Within PET-OMat-S (machine-learned potential), rhombohedral Mo2CoNiSi2 in #166 is found to have an elastic constant C44 of 65.20 GPa.
Within PET-OMat-S (machine-learned potential), tetragonal PtCoNi2Si8 in #99 is found to have an elastic constant C44 of 44.02 GPa, a ν (Hill average) of 0.372, a polycrystalline P-wave velocity of 5.827 km s⁻¹, a transverse sound velocity v_t of the polycrystalline aggregate of 2.633 km s⁻¹ and a θ_D^el of 367.9 K.
Cu2GaAlO4 in P-3m1 was studied in SevenNet-l3i5+D3(BJ) (machine-learned potential), where its elastic constant C44 equals 29.78 GPa, its ν (Hill average) equals 0.332, its polycrystalline P-wave velocity equals 6.718 km s⁻¹, its transverse sound velocity v_t of the polycrystalline aggregate equals 3.373 km s⁻¹ and its θ_D^el equals 514.2 K.
Within MACE-MPA-0 (machine-learned potential), trigonal TaVC in #164 is found to have an elastic constant C44 of 83.34 GPa, a ν (Hill average) of 0.318, a polycrystalline P-wave velocity of 6.233 km s⁻¹, a transverse sound velocity v_t of the polycrystalline aggregate of 3.221 km s⁻¹ and a θ_D^el of 462.7 K.
rhombohedral MgPbO3 in #161 was studied in MACE-MPA-0 (machine-learned potential), where its elastic constant C44 equals 64.42 GPa, its ν (Hill average) equals 0.276, its polycrystalline P-wave velocity equals 5.294 km s⁻¹, its transverse sound velocity v_t of the polycrystalline aggregate equals 2.943 km s⁻¹ and its θ_D^el equals 420.5 K.
Within PET-OMat-S (machine-learned potential), trigonal ordered Cd0.5Hg0.5Se0.5Te0.5 in #156 is found to have an elastic constant C44 of 12.03 GPa, a ν (Hill average) of 0.334, a polycrystalline P-wave velocity of 2.933 km s⁻¹, a transverse sound velocity v_t of the polycrystalline aggregate of 1.465 km s⁻¹ and a θ_D^el of 151.9 K.
Within MACE-MPA-0 (machine-learned potential), rhombohedral ordered YIn0.5Ga0.5O3 in #146 is found to have an elastic constant C44 of 55.72 GPa.
Within GGA-PBE, trigonal ordered Sn0.25Si0.75 in #156 is found to have an elastic constant C44 of 36.28 GPa, a ν (Hill average) of 0.234, an empirically predicted hardness H_V of 6.649 GPa, a polycrystalline P-wave velocity of 5.998 km s⁻¹, a transverse sound velocity v_t of the polycrystalline aggregate of 3.536 km s⁻¹ and a θ_D^el of 404.9 K.
Within PET-OMat-S (machine-learned potential), BaCd2P2 in P-3m1 (on the lattice of BaCd2As2) is found to have an elastic constant C44 of 23.32 GPa.
Within Stillinger-Weber (force field), CdZn4S5 in I-4m2 is found to have an elastic constant C44 of 25.30 GPa, a ν (Hill average) of 0.344, a polycrystalline P-wave velocity of 5.067 km s⁻¹, a transverse sound velocity v_t of the polycrystalline aggregate of 2.471 km s⁻¹ and a θ_D^el of 301.0 K.
fcc silver was studied in GGA-PBE, where its elastic constant C44 equals 41.51 GPa, its ν (Hill average) equals 0.362, its polycrystalline P-wave velocity equals 3.560 km s⁻¹, its transverse sound velocity v_t of the polycrystalline aggregate equals 1.654 km s⁻¹ and its θ_D^el equals 212.3 K. Experiment gives it a C44 of 46.1 GPa (A1, single crystal, 298 K, adiabatic), a Poisson's ratio of 0.38 (bulk), a longitudinal speed of sound of 3.6 km/s (typical value), a transverse speed of sound of 1600 m/s, or 1.6 km/s and a Debye temperature of 215 K (representative value).
tetragonal Ba2ZrSnO6 in #123 was studied in rigid-ion Morse (force field), where its elastic constant C44 equals 89.40 GPa.
Within MACE-MPA-0 (machine-learned potential), RuCo2NiSi8 in R3m is found to have an elastic constant C44 of 47.53 GPa.
Pd6GeSi2 in P-62m was studied in MACE-MPA-0 (machine-learned potential), where its elastic constant C44 equals 83.12 GPa, its ν (Hill average) equals 0.382, its polycrystalline P-wave velocity equals 4.835 km s⁻¹, its transverse sound velocity v_t of the polycrystalline aggregate equals 2.115 km s⁻¹ and its θ_D^el equals 289.3 K.
TiNbRu2 in P4/mmm was studied in MACE-MPA-0 (machine-learned potential), where its elastic constant C44 equals 57.51 GPa, its ν (Hill average) equals 0.352, its polycrystalline P-wave velocity equals 5.840 km s⁻¹, its transverse sound velocity v_t of the polycrystalline aggregate equals 2.789 km s⁻¹ and its θ_D^el equals 376.4 K.
Within PET-MAD-S 1.6 (machine-learned potential), tetragonal Li2HfWO6 in #83 is found to have an elastic constant C44 of 55.55 GPa.
rhombohedral ordered Mg0.4Cd0.2Zn0.4Se in #160 was studied in MACE-MPA-0 (machine-learned potential), where its elastic constant C44 equals 15.78 GPa, its ν (Hill average) equals 0.327, its polycrystalline P-wave velocity equals 4.102 km s⁻¹, its transverse sound velocity v_t of the polycrystalline aggregate equals 2.079 km s⁻¹ and its θ_D^el equals 233.1 K.
Within PET-MAD-S 1.6 (machine-learned potential), rhombohedral Sn3PbSi in #160 is found to have an elastic constant C44 of 17.73 GPa.
Within RPBE, SnSiGe2 in P-4m2 is found to have an elastic constant C44 of 46.11 GPa, a ν (Hill average) of 0.209, an empirically predicted hardness H_V of 5.620 GPa, a polycrystalline P-wave velocity of 4.747 km s⁻¹, a transverse sound velocity v_t of the polycrystalline aggregate of 2.878 km s⁻¹ and a θ_D^el of 315.7 K.
Within SevenNet-l3i5 (machine-learned potential), trigonal In3As2Sb in #156 is found to have an elastic constant C44 of 15.58 GPa, a ν (Hill average) of 0.324, an empirically predicted hardness H_V of 2.606 GPa, a polycrystalline P-wave velocity of 3.523 km s⁻¹, a transverse sound velocity v_t of the polycrystalline aggregate of 1.799 km s⁻¹ and a θ_D^el of 189.1 K.
trigonal LuTiTeO6 in #149 was studied in MACE-MPA-0 (machine-learned potential), where its elastic constant C44 equals 82.12 GPa.
Within MACE-MPA-0 (machine-learned potential), tetragonal ordered LiTa0.5Nb0.5O3 in #83 is found to have an elastic constant C44 of 65.65 GPa.
Within PBE+D3(BJ), trigonal SbTe in #164 is found to have an elastic constant C44 of 46.39 GPa.
Within SevenNet-l3i5 (machine-learned potential), hexagonal Nb3Co3GeSi2 in #174 is found to have an elastic constant C44 of 105.6 GPa, a ν (Hill average) of 0.345, a polycrystalline P-wave velocity of 6.257 km s⁻¹, a transverse sound velocity v_t of the polycrystalline aggregate of 3.044 km s⁻¹ and a θ_D^el of 423.8 K.
Within PET-OMat-S+D3(BJ) (machine-learned potential), alpha-cristobalite germanium dioxide in #92 is found to have an elastic constant C44 of 43.31 GPa.
Within PET-MAD-S 1.6 (machine-learned potential), tetragonal TaNb2W4Al in #123 is found to have an elastic constant C44 of 95.57 GPa, a ν (Hill average) of 0.318, a polycrystalline P-wave velocity of 4.774 km s⁻¹, a transverse sound velocity v_t of the polycrystalline aggregate of 2.468 km s⁻¹ and a θ_D^el of 322.9 K.
Within GGA-PBEsol, Au in Fm-3m is found to have an elastic constant C44 of 35.41 GPa, a ν (Hill average) of 0.435, a polycrystalline P-wave velocity of 3.284 km s⁻¹, a transverse sound velocity v_t of the polycrystalline aggregate of 1.116 km s⁻¹ and a θ_D^el of 147.0 K. Experimentally, Au (Fm-3m) has a C44 of 42 GPa (fcc, 298 K), a Poisson's ratio of 0.42, a longitudinal speed of sound of 3.24 km/s (approximate), a transverse speed of sound of 1.2 km/s (polycrystal, 295 K) and a Debye temperature of 164 K (calorimetric).
Within GGA-PBE, ZnAg3 in Pm-3m is found to have an elastic constant C44 of 41.82 GPa, a ν (Hill average) of 0.363, a polycrystalline P-wave velocity of 3.661 km s⁻¹, a transverse sound velocity v_t of the polycrystalline aggregate of 1.697 km s⁻¹ and a θ_D^el of 220.9 K.
AlInN2 in P3m1 was studied in MACE-MPA-0+D3(BJ) (machine-learned potential), where its elastic constant C44 equals 61.20 GPa, its ν (Hill average) equals 0.295, its empirically predicted hardness H_V equals 11.50 GPa, its polycrystalline P-wave velocity equals 6.917 km s⁻¹, its transverse sound velocity v_t of the polycrystalline aggregate equals 3.728 km s⁻¹ and its θ_D^el equals 528.7 K.
Within GGA-PBEsol, face-centered cubic platinum is found to have an elastic constant C44 of 78.45 GPa, a ν (Hill average) of 0.393, a polycrystalline P-wave velocity of 4.156 km s⁻¹, a transverse sound velocity v_t of the polycrystalline aggregate of 1.742 km s⁻¹ and a θ_D^el of 237.6 K. In the lab, Pt (Fm-3m) shows a C44 of 76.5 GPa (fcc), a Poisson's ratio of 0.377 (cast), a longitudinal speed of sound of 3988 m/s (polycrystal, 293 K), a transverse speed of sound of 1.67 km/s (298 K) and a Debye temperature of 230 K (approximate value).
Within PET-OMat-S (machine-learned potential), tetragonal Na2Al2SiPb in #99 is found to have an elastic constant C44 of 15.58 GPa.
Within PET-OMat-S (machine-learned potential), trigonal In5ScN6 in #157 (lattice fixed to that of In5AlN6) is found to have an elastic constant C44 of 49.09 GPa, a ν (Hill average) of 0.349, a polycrystalline P-wave velocity of 5.840 km s⁻¹, a transverse sound velocity v_t of the polycrystalline aggregate of 2.815 km s⁻¹ and a θ_D^el of 381.8 K.